Computed values

Within HSE06, a (11$\bar{2}$0)-oriented ordered Hg$_{0.5}$Zn$_{0.5}$Se$_{0.5}$Te$_{0.5}$ surface in #160 (8.8 Å slab) is found to have an ionization potential (IP) of 5.77 eV.
TiS$_2$ in #164 was studied in PBE+D3(BJ), where its V/N equals 17.9 Å^3/atom. As measured, it has a volume of 18.96 Å³/atom (diffraction).
The neutral Vac$_\text{W}$ defect in a sheet of ordered W$_{0.5}$Mo$_{0.5}$Se$_2$ (36-atom supercell) was studied in PBEsol (remark: doubtful), where its net spin magnetisation per cell equals 2.002 μ_B.
Within HSE06@PBE, a (010)-oriented ordered In$_{0.5}$Ga$_{0.5}$N surface in #26 (5.9 Å slab) is found to have an electron affinity (EA) of 4.25 eV.
Within HSE06@PBE, Cd$_3$HgZn$_2$Se$_6$ in #156 (remark: doubtful) is found to have a calculated largest energy gap near the Fermi level of 0.913 eV.
a (110)-oriented fluorite-type Al$_2$Cu surface (10.2 Å slab) was studied in MACE-MPA-0 (machine-learned potential), where its γ$_{surf}$ equals 1.14 J/m^2.
ordered AlAs$_{0.125}$P$_{0.125}$Sb$_{0.75}$ in #38 was studied in PBEsol (remark: doubtful), where its direction-averaged hole mass m$_h$ (harmonic mean) equals 0.337 m_e.
Within LDA, a (110)-oriented Mn$_2$CoNi surface in #123 (8.1 Å slab) (remark: doubtful: it includes the strain energy of another functional's geometry) is found to have a γ$_{surf}$ of 2.51 J/m^2.
The O$_\text{N}$ defect (site 1 of 2) in orthorhombic MgSiN$_2$ in #33 (1/16 substitution) was studied in PBE (remark: doubtful: it includes the strain energy of another functional's geometry), where its substitution energy E$_{sub}$ equals 0.53 eV.
Within PBEsol, WMoO6 in Cmm2 (remark: doubtful) is found to have a m$_e$* of 0.42 m_e.
The (10-10) surface of LuS in P63/mmc (18.8 Å film) was studied in BLYP (remark: doubtful: it includes the strain energy of another functional's geometry), where its γ$_{surf}$ equals 0.62 J/m^2.
Y$_2$PCl$_3$ in #123 was studied in r2SCAN (remark: doubtful), where its density of electronic states g(E) within roughly 0.4 eV on either side of the Fermi level equals 0.182 states/eV per atom.
a (100)-oriented ordered PdGe$_{0.5}$Si$_{0.5}$ surface in #31 (3.5 Å slab) was studied in LDA, where its density of electronic states g(E) within roughly 0.2 eV on either side of the Fermi level equals 0.433 states/eV per atom.
a (001)-oriented Nb$_5$Te$_4$ surface in #87 (5.4 Å slab) was studied in r2SCAN, where its WF equals 4.08 eV.
Within PBE, a (110)-oriented ScAg$_2$Al surface in #225 (9.2 Å slab) is found to have a density of electronic states g(E) within roughly 0.2 eV on either side of the Fermi level of 0.551 states/eV per atom.
Within SevenNet-l3i5 (machine-learned potential), the (001) face of white tin (Sn) (8.9 Å slab) is found to have a γ$_{surf}$ of 0.32 J/m^2. When Sn (I41/amd) is measured, the mean surface energy is 0.685 J/m² (at the melting point).
Within PBEsol, In2Al3As5 in I-4m2 is found to have a calculated energy band gap of 0.81 eV.
Within optB88-vdW, Ta$_2$Nb$_4$C$_3$ in #8 is found to have a density of electronic states g(E) within roughly 0.4 eV on either side of the Fermi level of 0.437 states/eV per atom.
Within PBE, Si$_5$C$_3$Ge$_2$ in #5 (remark: doubtful) is found to have a direction-averaged hole mass m$_h$ (harmonic mean) of 0.505 m_e.
The neutral Vac$_\text{Al}$ defect in LaYAl$_2$O$_6$ in #155 (relative to the pure elements, supercell of 40 atoms) was studied in SevenNet-0 (machine-learned potential), where its formation enthalpy equals 11.09 eV.
Within rev-vdW-DF2, PtSSe in P3m1 is found to have a density of electronic states g(E) within roughly 0.4 eV on either side of the Fermi level of 0.210 states/eV per atom.
Within LDA, an atomically thin sheet of WReS$_4$ in #8 (layer number N = 1) is found to have a WF of 4.58 eV.
a (110)-oriented rocksalt CaSe surface (6.3 Å slab) was studied in LDA, where its electron affinity (EA) equals 3.21 eV. When CaSe (Fm-3m) is measured, the electron affinity is 2.32 eV (temperature dependence of conductivity and thermionic emission).
Within MACE-MPA-0 (machine-learned potential), a (110)-oriented ZB InP surface (16.6 Å slab) is found to have a γ$_{surf}$ of 0.56 J/m^2. Measurements on the (110) surface of InP (F-43m) find a surface energy of 0.86 J/m² (single crystal, (110) face, indentation bend fracture).
Within PBE, ZrO$_2$ in #68 (biaxially strained by +1.5% in the (110) plane) is found to have a unit-cell edge length a of 5.089 Å, a b of 5.200 Å and a c-axis lattice parameter of 5.359 Å.
Within PBE+D3(BJ), a (100)-oriented MgSiO$_3$ surface in #12 (20.8 Å slab) is found to have an electron affinity (EA) of 3.38 eV.
Within HSE06, In$_6$PAs$_3$Sb$_2$ in #156 is found to have a calculated occupied-unoccupied gap of 0.120 eV.
Within PBE+D3, InAlO3 in R3c is found to have a m$_e$* of 0.27 m_e.
Within HSE06, a (010)-oriented ordered Hf$_{0.5}$Zr$_{0.5}$O$_2$ surface in #11 (3.6 Å slab) is found to have an ionization potential (IP) of 7.12 eV.
Within LDA, the (010) surface of Ga3P2As in Imm2 (5.8 Å film) is found to have an electron affinity (EA) of 5.13 eV.
Within RPBE, Ga4SbAs3 in P-43m (remark: doubtful: it includes the strain energy of another functional's geometry) is found to have a GaAs–GaSb mixing energy (F$\bar{4}$3m endmembers as reference) of 22.23 meV/atom.
Within PBE+D3(BJ), the Bi$_\text{Sn}$ defect (site 2 of 2) in TiSn$_2$NbS$_8$ in #156 (1/6 substitution) is found to have a density of electronic states g(E) within roughly 0.4 eV on either side of the Fermi level of 0.312 states/eV per atom.